Calculated properties

[PET-OMAD-S (machine-learned potential)] Al3AsIn2P4 (R3m): heat of formation = -0.37 eV/atom
[PET-MAD-S 1.6 (machine-learned potential)] Cd3PbTe4 (Pmm2) (remark: without LO-TO splitting): top zone-centre optical mode = 145 cm-1
[LDA (VWN)] Mg2N2Zr (P-3m1), -1% uniaxial strain parallel to [0001]: DOS within ~0.2 eV of EF = 0.247 states/eV per atom
[rigid-ion Morse (force field)] ilmenite NiTiO3 (R-3), +4.5% uniaxial strain along [1-100], other dimensions held (remark: not the ground state; without LO-TO splitting): top zone-centre optical mode = 771 cm-1; vs expt.: unstrained NiTiO3 (R-3): highest zone-centre phonon 705 cm⁻¹ (powder, Raman spectroscopy)
[r2SCAN meta-GGA] Bi2O6PbSn (R3): static εr = 42.8
[r2SCAN meta-GGA] GaIn3PSb3 (Amm2): heat of formation = -0.19 eV/atom
[HSE06 hybrid DFT] Mo2Nb2RhTa (I4mm), at 8 gigapascals: atomic volume = 15.8 A^3/atom
[evGW0@PBEsol] Cd2MgTe4Zn (Cm), +1.5% equibiaxial strain in (010): calculated lowest direct bandgap = 1.800 eV